DFT results

We ran optB86b-vdW on AuGeP (Cc) and found that its E_form is -0.15 eV per atom.

When phosphorus oxynitride (Ima2, #46) is calculated with hybrid DFT (HSE06), the E_form is -1.19 eV per atom. Measurements on PON (alloy, I-42d) find a formation enthalpy of -371.7 kJ/mol (298 K, high-temperature solution calorimetry in sodium molybdate melt).

We ran DFT (r2SCAN) on Ba2NiSi3 (P-62m) and found that its E_form is -0.55 eV per atom.

When La4 Th1 (I4/m, #87) is calculated with DFT (r2SCAN), the E_form is 0.03 eV per atom.